DFT results

MEAM (force field) gives PtNi4 (I4/m) (-1.5% uniaxial strain along [110]) a mean atomic volume of 11.7 Å^3/atom.

PET-OMat-S+D3(BJ) (machine-learned potential) gives SnCl<sub>3</sub>Br (#31) (at 3 GPa) a mean atomic volume of 26.8 Å^3/atom.

r2SCAN meta-GGA predicts that AsBrSr2 (R-3m, no. 166) ((0001)-plane biaxial strain: +1.2%) has a mean atomic volume of 33.7 Å^3/atom.

DFT-LDA gives ScGaF<sub>6</sub> (#225) a mean atomic volume of 14.4 Å^3/atom.

vdW-DF-cx predicts that NaAu (sodium auride) (#63) has a mean atomic volume of 20.5 Å^3/atom.

In the lab, RbIO3 (Pm-3m) shows a volume of 18.47 Å³/atom (diffraction). PET-OMAD-S (machine-learned potential) predicts that RbIO3 (R3m) has a mean atomic volume of 17.8 Å^3/atom.

GGA-PBEsol predicts that MgCu<sub>4</sub>Al (#216) has a mean atomic volume of 13.2 Å^3/atom.

SevenNet-0 (machine-learned potential) gives CsLiMnTe<sub>2</sub> (#119) ((001) biaxial strain, ε = -0.8%) (remark: not the ground state) a mean atomic volume of 34.0 Å^3/atom.

GGA-PBEsol predicts that Rb4Au4Se2TeS (Imm2) has a mean atomic volume of 32.6 Å^3/atom.

HSE06 hybrid DFT predicts that Cd<sub>4</sub>Zn<sub>2</sub>SeS<sub>3</sub>Te<sub>2</sub> (#5) ((001) biaxial strain, ε = -4.5%) has a mean atomic volume of 26.0 Å^3/atom.

rVV10 gives LuHAt<sub>2</sub> (#194) a mean atomic volume of 27.8 Å^3/atom.

r2SCAN meta-GGA predicts that Ta<sub>2</sub>Pd (#139) has a mean atomic volume of 16.8 Å^3/atom.

r2SCAN meta-GGA gives Cd<sub>2</sub>ZnS<sub>2</sub>Te (#156) a mean atomic volume of 26.4 Å^3/atom.

PET-OMat-S (machine-learned potential) gives NiPdIn4 (P4/mmm) a mean atomic volume of 21.4 Å^3/atom.

OFR2 gives CuTi2As3 (P-4m2) a mean atomic volume of 15.9 Å^3/atom.

Measurements on NaS (R-3m) find a volume of 26.23 Å³/atom (diffraction). HSE06 hybrid DFT gives NaS (disodium disulfide) (#12) a mean atomic volume of 21.2 Å^3/atom.